In experiments on La3S4 (I-43d), the volume is 23.52 Å³/atom (diffraction). At the r2SCAN meta-GGA level, Th3P4-type La3S4 shows a cell volume per atom of 24.0 A^3/atom.

At the optB86b-vdW level, hexagonal Li-Pd-Pt compound Li2PdPt (P-6m2) shows a magnetic moment per atom of 0.00 μB/atom.

At the r2SCAN+rVV10 level, rhombohedral indium tantalum sulfide (InTa2S4) (R-3m) (wavelength: 633, thickness: 10) shows a minimum plasma energy over polarizations of 0.74 eV, an optical reflectivity at a wavelength of 633 nm of 18 %, a localized surface plasmon resonance quality factor −ε1/ε2 at 633 nm of 0.00, a CIELAB lightness of 55, a colour coordinate a* of -2 and a b* component in CIE L*a*b* color space of -10.

At the r2SCAN meta-GGA level, ThAu2Si2 (I4/mmm) shows a room-temperature resistivity of 30.4 μΩ cm.

According to r2SCAN+rVV10, trigonal Y3As2Te (P-3m1) has a cell volume per atom of 25.9 A^3/atom.

According to r2SCAN meta-GGA, trigonal potassium gallium fluoride (KGaF3) (P-31m) has a frequency of the highest optical mode at q = 0 neglecting LO–TO splitting of 602 1/cm, a frequency of the most intense Raman mode in the 120–400 cm⁻¹ range of 296 1/cm, a Raman scattering efficiency of the strongest peak in the 120–400 cm⁻¹ range of 26.1 10⁻⁹ per cm and steradian, a Raman efficiency summed over all non-longitudinal modes between 120 and 400 cm⁻¹ of 70.1 10⁻⁹ per cm and steradian and an area of the most intense Raman band in the 120–400 cm⁻¹ range as a percentage of the full-spectrum area of 26 %.

At the r2SCAN meta-GGA level, Na2SbAsTe4 (P1) shows a magnetic moment per atom of 0.00 μB/atom.

According to r2SCAN+rVV10, tetragonal lanthanum silver antimonide (LaAgSb2) (P4/nmm) has a smallest principal plasma frequency of 1.03 eV, an ωp (maximum over directions) of 5.30 eV, a root mean square Fermi velocity of 9.67 10⁵ m/s, a ρλ product of 27.6 10⁻¹⁶ Ω m², a ρλ along the best axis of 18.9 10⁻¹⁶ Ω m² and a ρλ along the worst axis of 374.3 10⁻¹⁶ Ω m².

At the r2SCAN+rVV10 level, Cs2PtCl4F (P4/mmm) shows a mass density of 4.24 g/cm3, a formation energy with respect to competing phases of 54 meV atom⁻¹ and an E_coh per atom of 3.47 eV per atom.

At the DFT (PBEsol) level, cubic Hf-Re compound HfRe (Pm-3m) shows a magnetic moment per atom of 0.00 μB/atom.

In the lab, Cu2Te (hexagonal, P6/mmm) shows a formation enthalpy of -41.8 kJ/mol, or -0.144 eV/atom (298 K). At the r2SCAN+rVV10 level, antifluorite cuprous telluride shows an E_form of 0.11 eV per atom.

According to r2SCAN+rVV10, Y2Se2S (Cmcm) has a cell volume per atom of 24.4 A^3/atom.

According to Boltzmann equation in PET-MAD, on a structure that the potential relaxed and DFT didn't, orthorhombic ordered Zr0.5Ti0.5Cl2 (Pmmn) (temperature: 300) has a mean phonon thermal conductivity κph at 300 K from the Peierls-Boltzmann equation with a learned interatomic potential of 13.84 W/(m K), a κL,avg (300 K, isotopically pure, BTE, MLIP) of 14.43 W/(m K), a mean relative phonon linewidth at 300 K (BTE, machine-learning potential) of 1.0 %, a proportion of lattice thermal conductivity due to interband phonon tunnelling at 300 K (Boltzmann transport, machine-learned interatomic potential) of 0.0 %, a proportion of heat-carrying phonon scattering due to 4-phonon interactions at 300 K (Peierls-Boltzmann equation, machine-learning force field) of 6 % and a thermal-conductivity-weighted median phonon mean free path at 300 K from the BTE with a machine-learning interatomic potential of 67.4 nm.

At the r2SCAN meta-GGA level, hexagonal Pt-Hg-Bi compound Pt2HgBi (P-6m2) shows an E_form of -0.17 eV per atom.

At the r2SCAN meta-GGA level, monoclinic SmBi(PO4)2 (P2_1) (remark: 4f moments left out) shows a magnetic moment per atom of 0.00 μB/atom.

According to r2SCAN+rVV10, Cs3Cu3Sb2 (R-3m) has a magnetic moment per atom of 0.00 μB/atom.

According to HSE06 hybrid DFT, rhombohedral calcium gallium niobium oxide (Ca2GaNbO6) (R3) has a calculated lowest direct bandgap of 5.47 eV.

At the r2SCAN+rVV10 level, CaTe2O5 (Pbcn) shows a mass density of 4.56 g/cm3, a formation energy with respect to competing phases of 32 meV atom⁻¹ and an E_coh per atom of 4.45 eV per atom.

At the DFT (PBEsol) level, LiMoSi (P4/nmm) shows a mass density of 4.56 g/cm3 and an electronic density of states at the Fermi level N(EF) of 0.41 per eV per atom.

According to r2SCAN meta-GGA, tetragonal lithium magnesium technetium silicide (LiMgTcSi) (P4/nmm) (remark: the magnetic order is undecided) has a maximum local moment m_max of 0.46 Bohr magnetons, a μ_0M_s of 0.00 T, a magnitude of the spin polarization at the Fermi level of 0.0 % and a ferromagnetic stabilization energy relative to the lowest competing magnetic order of -4.6 meV per magnetic atom.

At the r2SCAN meta-GGA level, monoclinic Ca-Pd-In compound Ca2Pd2In (C2/c) shows a solar absorptance αs (flat surface) of 36 %, a localized surface plasmon resonance quality factor −ε1/ε2 at 555 nm of 0.66, an optical reflectivity at a wavelength of 555 nm of 65 %, a visible light transmission (VLT) at 10 nm film thickness of 38 % and a polarised reflectance contrast ΔR at 555 nm of 18 points.

In the lab, LuPO4 (I41/amd) shows an optical gap of 8.6 eV (host exciton creation energy). At the r2SCAN meta-GGA level, orthorhombic LuPO4 (lutetium orthophosphate) (Cmcm) shows a calculated lowest direct bandgap of 5.59 eV.

At the r2SCAN meta-GGA level, monoclinic barium calcium niobium oxide (Ba5Ca3Nb9O27) (Cm) shows a magnetic moment per atom of 0.00 μB/atom.

At the learned potential, on a structure that it relaxed and DFT didn't level, the (0001) surface plane of trigonal palladium iridium telluride (Pd2IrTe6) (P-31m) shows a ΔE_H* (MLFF energy and relaxation, not DFT-relaxed) of 0.49 eV.